First-principles data

LDA+SOC run on D019 Ni3Sn, biaxially strained by -0.8% in the (0001) plane finished: calculated band gap Eg = 0.00 eV; vs experiment: unstrained Ni3Sn (P63/mmc): band gap = 0 eV (metallic, no gap)
HSE06 run on Ti3AsN2 [P63/mmc], on the lattice of Ti3AuN2 (remark: doubtful: the average over energy may be far from the value at the Fermi level itself, and can even change the other way) finished: density of electronic states g(E) within roughly 0.4 eV on either side of the Fermi level = 0.502 states/eV per atom